Computed values

With vdW-DF2, we obtain for Cu2O(SO4) (copper oxysulfate) (C2/m) a Cu spin magnetic moment m_s of 0.52 Bohr magnetons. In experiments on it, the ordered moment is 0.86 μB (monoclinic dolerophanite, for Cu, 1.5 K, neutron powder diffraction).

Calculations on half-Heusler TiPtSn with PBE yield a volume of 20.1 Å^3/atom. Experiment gives TiPtSn (F-43m) a volume of 19.48 Å³/atom (diffraction).

With HSE06+D3, we obtain for cubic sodium chlorate a static k value of 5.0. Measurements on it find a static permittivity of 5.76 (301 K, at 1 kHz, constant stress).

With BLYP, we obtain for delafossite copper indium oxide (remark: the highest polar mode's) a Γ-point TO mode frequency of 559 cm⁻¹.

With G0W0@r²SCAN, we obtain for cubic KTO (r²SCAN-relaxed geometry) a theoretical minimum direct band gap of 4.60 eV. As measured, it has a smallest direct gap of 4.35 eV (single crystal, spectroscopic ellipsometry).

Calculations on perovskite calcium stannate with LAK yield an a of 5.726 angstrom, a b-axis length of 7.954 angstrom and a lattice constant c of 5.553 angstrom. Measurements on it find a = 5.681, b = 7.906, c = 5.532 Å (diffraction, on the paper's own axes).

With PBE0, we obtain for B6P (boron subphosphide) (R-3m) a volume of 8.7 Å^3/atom.

Calculations on the cesium silver vanadium sulfide Cs2AgVS4 (Fddd) with PBEsol yield a volume of 29.9 Å^3/atom. In the lab, Cs2AgVS4 (Fddd) shows a volume of 30.87 Å³/atom (diffraction).